DFT results

According to r²SCAN, orthorhombic CsBaVF₇ in Cmcm has a net magnetic moment of 0.1 μB per atom.

According to revTPSS, orthorhombic LiCr₃O₈ in Pnnm (ferromagnetic) has a net magnetic moment of 0.2 μB per atom.

According to GGA-PBEsol, tetragonal Co₂NiAl in I4/mmm (shear strain of +2.25% between the [100] and [001] directions) has a net magnetic moment of 0.7 μB per atom.

At the WC level, L12-ordered Fe₃Au shows a net magnetic moment of 1.9 μB per atom.

At the GGA-PBEsol level, trigonal Fe₃Co₂Pt in P-3m1 (shear strain of +2.25% between the [11-20] and [0001] directions) shows a net magnetic moment of 2.0 μB per atom.

At the LAK level, orthorhombic Mn₂FeNi₃ in Pmmm (shear strain of +6.75% between the [010] and [100] directions) shows a net magnetic moment of 2.1 μB per atom.

According to LDA, monoclinic CrPtTe₄ in P2/m (pressure: 4 GPa) has a net magnetic moment of 0.5 μB per atom.

According to r²SCAN, orthorhombic V₂Bi₂Ga₂O₉ in Pbam has a net magnetic moment of 0.0 μB per atom.

At the LAK level, orthorhombic La₃TiAl₂O₉ in Cmmm (+1.6% (001) biaxial strain) shows a net magnetic moment of 0.1 μB per atom.

According to SCAN, Fe2PtCo in Pmmm has a net magnetic moment of 2.0 μB per atom.

At the PBEsol+D3 level, an atomically thin sheet of CuSn₃O₄ (uniaxial strain of +6% in the sheet plane, transverse to the shortest primitive vector) shows a net magnetic moment of 0.0 μB per atom.

At the r²SCAN+rVV10 level, orthorhombic ordered VS₁.₅Te₀.₅ in Imm2 (lattice fixed to that of Mo₂S₃Te) shows a net magnetic moment of 0.3 μB per atom.

At the HSEsol level, hexagonal WReTe₄ in P-6m2 (pressure: 0.5 GPa) shows a net magnetic moment of 0.1 μB per atom.

At the GGA-PBEsol level, rhombohedral LaNd₃Zr₄O₁₄ in R-3m (-3% (11-20) biaxial strain) shows a net magnetic moment of 0.4 μB per atom.

At the GGA-PBEsol level, monoclinic CrMnPGe in Cm (remark: doubtful) shows a net magnetic moment of 0.0 μB per atom.

At the r²SCAN+rVV10 level, SrFe2SnO6 in P4/mmm shows a net magnetic moment of 0.8 μB per atom.

At the GGA-PBE level, hexagonal CaFe₂Ag₃Al₆ in P6/mmm shows a net magnetic moment of 0.3 μB per atom.

According to LDA, In2VCS in P-6m2 has a net magnetic moment of 0.0 μB per atom.

According to GGA-PBEsol, rhombohedral Mo₂RhPtAl₄ in R-3m (pressure: 12 GPa) (remark: doubtful) has a net magnetic moment of 0.0 μB per atom.

According to GGA-PBE, hexagonal perovskite RbNiCl₃ (-1.5% (0001) biaxial strain) has a net magnetic moment of 0.4 μB per atom.

At the MS2 level, tetragonal MnCuZnAl in P4mm (shear strain of +3.38% between the [100] and [001] directions) shows a net magnetic moment of 0.6 μB per atom.

According to PBE+U, Gd4N2Se3 in Pnnm has a net magnetic moment of 0.0 μB per atom.

At the GGA-PBEsol level, tetragonal Nd₂ZnTiO₆ in P4/mmm (pressure: 15 GPa) shows a net magnetic moment of 0.6 μB per atom.

At the GGA-PBEsol level, LiFePO4 in I-4 (spins alternating (001) planes) shows a net magnetic moment of 0.0 μB per atom. In experiments on LiFePO4 (orthorhombic olivine, Pnma), the saturation moment per atom is 0.6286 μB (single crystal, in a saturating field, 5 K, pulsed-field magnetization).

According to GGA-PBE, an atomically thin sheet of TiPbPBr (lattice fixed to that of ZrPbPBr) has a net magnetic moment of 0.1 μB per atom.

At the revPBE level, monoclinic CoPt₂NiV₄ in Pm shows a net magnetic moment of 0.4 μB per atom.

At the GGA-PBE level, trigonal V₆BC₃ in P-3m1 shows a net magnetic moment of 0.0 μB per atom.

According to r²SCAN+rVV10, hexagonal Fe₇Ni in P-6m2 has a net magnetic moment of 2.4 μB per atom.

At the LDA level, rhombohedral MnTi₂SnO₆ in R3 (+1% (0001) biaxial strain) shows a net magnetic moment of 0.5 μB per atom.

At the PBE+U level, cobalt blue (CoAl₂O₄) (+1.2% (001) biaxial strain) shows a net magnetic moment of 0.0 μB per atom.

At the r²SCAN level, trigonal Mo₂NiCo in P3m1 (lattice fixed to that of Mo₂RuCo) shows a net magnetic moment of 0.4 μB per atom.

At the LDA level, cohenite (Fe₃C) shows a net magnetic moment of 1.5 μB per atom. In the lab, it shows a saturation moment per atom of 1.2 μB (cementite, 291 K, average per Fe atom at 18 C).